Computed values

r2SCAN predicts that monoclinic Sc2PtGe (P2_1/m) has a magnetization M of 0.00 μ_B/atom.
r2SCAN predicts that cubic Sr2HfReO6 (Fm-3m) has a formation energy from the elements of -2.96 eV atom⁻¹.
r2SCAN gives rhombohedral LaHfNbO5 (R-3m) a crystal density of 7.21 g/cm³, an energy above the convex hull of competing phases of 280 meV/atom, a cohesive energy Ec of 7.07 eV atom⁻¹ and a total density of states (TDOS) at EF of 0.05 per eV per atom.
r²SCAN+U+rVV10 predicts that triclinic CuMnVI6 (P-1) has a formation energy from the elements of -0.53 eV atom⁻¹.
HSE06 predicts that orthorhombic K2MnH4 (Pnma) has a computed lowest direct bandgap of 4.09 eV.
Experiment gives IrTe2 (C2) a volume of 23.77 Å³/atom (100 K, diffraction). r²SCAN+rVV10 predicts that IrTe2 (C2/m) (no spin) has a cell volume per atom of 23.9 Å3/atom.
r2SCAN predicts that rhombohedral ScTi4Mn2 (R-3m) has a crystal density of 4.77 g/cm³, an energy above the convex hull of competing phases of 60 meV/atom, a cohesive energy Ec of 4.19 eV atom⁻¹ and a total density of states (TDOS) at EF of 0.94 per eV per atom.
r²SCAN+rVV10 gives triclinic Ag2RhSiSe5 (P-1) a crystal density of 6.00 g/cm³, an energy above the convex hull of competing phases of 145 meV/atom and a cohesive energy Ec of 3.64 eV atom⁻¹.
r2SCAN gives Nb6Mn6Zn2GeSi3 (P-6) a crystal density of 7.19 g/cm³, an energy above the convex hull of competing phases of 51 meV/atom, a cohesive energy Ec of 4.77 eV atom⁻¹ and a total density of states (TDOS) at EF of 0.37 per eV per atom.
HSE06 gives monoclinic Li3Ca2SbO6 (C2/m) a computed lowest direct bandgap of 5.07 eV and a computed energy gap including spin-orbit interaction of 5.03 eV.
r2SCAN predicts that hexagonal MoAgAsS (P6_3mc) has a formation energy from the elements of -0.41 eV atom⁻¹.
r2SCAN gives orthorhombic FeRuSi (Cmcm) a magnetization M of 0.96 μ_B/atom.